Calculated properties

Task: estimate the HSE06 result for Ag_Pt (next to 4 Co and 8 Fe) in Fe4CoPt3 (space group C2/m, no. 12) (1 out of 12) (remark: doubtful: the cells may differ in a second way, such as a distortion that only some of them made, so their differences needn't come from the stated change).
Answer: substitution energy 1.03 eV

Task: estimate the PBEsol result for BaCuO2 (space group P21/m, no. 11).
Answer: cell volume per atom 16.1 Å³ per atom

Task: estimate the HSE06 result for YAuO2(11-20) (space group R-3m, no. 166) (thickness t = 12.4 Å).
Answer: electron affinity χ 1.53 eV

Q: What does HSE06 give for Y_Sr in double perovskite Sr2InSbO6 (with 12.5% yttrium)?
A: The calculated widest band gap in the vicinity of the Fermi level is 3.280 eV and the calculated energy separation between the highest filled and lowest empty states is 0.000 eV.
Experiment gives undoped Sr2InSbO6 (P21/c) a band gap of 4.2 eV (powder, diffuse reflectance).

Task: estimate the PBEsol result for TiMnPtAl(110) (space group F-43m, no. 216) (thickness t = 4.2 Å) (remark: doubtful).
Answer: specific surface energy 2.17 J/m2

Task: estimate the r2SCAN result for a neutral In interstitial in Sr6AgIn (space group C2/m) (32-atom cell, from the pure elements).
Answer: formation energy -0.63 eV

Q: What does r2SCAN+D4 give for Ca4Bi2AsPO12 (space group Cm, no. 8) (remark: doubtful: it includes the strain energy of another functional's geometry)?
A: The ΔH_mix relative to Ca2BiAsO6 (Cmc21) and Ca2BiPO6 (Cmc21) is 1.282 meV/atom.

Task: estimate the r2SCAN result for MgCd7Ga (space group Fmm2).
Answer: cell volume per atom 21.1 Å³ per atom

Task: estimate the HSE06 result for TaMoRuCo5 (space group Amm2, no. 38).
Answer: formation energy per atom 0.33 eV/atom

Q: What does SevenNet-0 (machine-learned potential) give for HgZn2S3(11-20) (space group R3m, no. 160) (thickness t = 7.8 Å)?
A: The specific surface energy is 0.25 J/m2.

Q: What does WC give for monoclinic RhBi2(010) (thickness t = 13.6 Å)?
A: The average DOS within approximately ±0.2 eV of the Fermi level is 0.472 states/eV per atom.

Q: What does PBEsol give for CaRhSb2 (space group P4/nmm, no. 129)?
A: The formation energy per atom is -0.69 eV/atom.

Q: What does r2SCAN+SOC give for Cs2Lu2Bi2S (space group I4/mmm, no. 139)?
A: The average DOS within approximately ±0.4 eV of the Fermi level is 0.193 states/eV per atom.

Q: What does r2SCAN+SOC give for ordered Hg0.5Zn0.5S0.5Se0.5(010) (space group Pm, no. 6) (thickness t = 14.1 Å) (remark: doubtful: it includes the strain energy of another functional's geometry)?
A: The specific surface energy is 0.24 J/m2.

Task: estimate the PBEsol result for Mg3La4Y(110) (space group P4/mmm, no. 123) (thickness t = 8.2 Å).
Answer: average DOS within approximately ±0.2 eV of the Fermi level 1.399 states/eV per atom

Q: What does vdW-DF2 give for 6H-BaRuO3 (remark: doubtful: it includes the strain energy of another functional's geometry)?
A: The formation energy per atom is -2.21 eV/atom.

Q: What does vdW-DF3-opt1 give for Hf3Co2Zn3(10-10) (space group P-62m, no. 189) (thickness t = 17.4 Å) (remark: doubtful: it includes the strain energy of another functional's geometry)?
A: The specific surface energy is 2.44 J/m2.

Q: What does SevenNet-0 (machine-learned potential) give for Ag_Zn in wurtzite ZnSe (space group P63mc, no. 186) (1 out of 18)?
A: The substitution energy is 1.33 eV.

Task: estimate the LDA result for BaRhBiO6(11-20) (space group P312, no. 149) (thickness t = 10.8 Å).
Answer: ionization potential 6.02 eV

Q: What does r2SCAN give for AgCu2(110) (space group I4/mmm, no. 139) (thickness t = 5.7 Å)?
A: The specific surface energy is 1.32 J/m2.

Q: What does PBEsol give for the (100) surface of MnGa3 (space group P42/mnm) (6.2 Å film) (remark: doubtful)?
A: The magnetization M is 0.26 μB per atom.

Task: estimate the r2SCAN result for Sr2Bi2O2Te3 (space group C2/m, no. 12).
Answer: shortest interatomic distance 2.118 Å

Q: What does MS0 give for Hg_Zn (site 2 of 2) in La4Zn3Si5 (space group P-6m2, no. 187) (1 out of 9)?
A: The average DOS within approximately ±0.4 eV of the Fermi level is 0.426 states/eV per atom.

Q: What does r2SCAN+D3(BJ) give for Sc2SnN(11-20) (space group R-3m, no. 166) (thickness t = 4.9 Å)?
A: The calculated electronic band gap is 0.00 eV.